Computed values

compound  symmetry  method  result  measured
CsLa2CuSe4  Cmcm  DFT-PBE  mean atomic volume 30.8 Å³ per atom  volume 29.83 Å³/atom (diffraction)
Rb2MgHfO4  P2/m  r2SCAN+rVV10  magnetic moment per atom 0.00 Bohr magnetons per atom  -
glaserite-type Na3Fe(PO4)2  -  r2SCAN+U  mean atomic volume 11.3 Å³ per atom  -
LuYBi2  No. 166  r2SCAN+rVV10  magnetic moment per atom 0.00 Bohr magnetons per atom  -
MgCoTe2  No. 122  r2SCAN+rVV10  magnetic moment per atom 0.00 Bohr magnetons per atom  -
NaAs  No. 14  DFT-r2SCAN  r2SCAN high-frequency relative permittivity 8.44  -
ZrCoGa  No. 62  DFT-PBE  bulk modulus B 143 GPa  -
Mg2P2O7·2H2O  No. 1  DFT-r2SCAN  computed minimum direct band gap 6.30 eV  -
AgCuS4  P2/m  r2SCANh  computed bandgap 0.00 eV  -
LaOsC2  No. 38  DFT-PBE  magnetic moment per atom 0.00 Bohr magnetons per atom  -
Cs3CuF5  No. 15  DFT-r2SCAN  computed minimum direct band gap 2.02 eV  -
CsMnSb  No. 194  r2SCAN+rVV10  magnetic moment per atom 0.00 Bohr magnetons per atom  -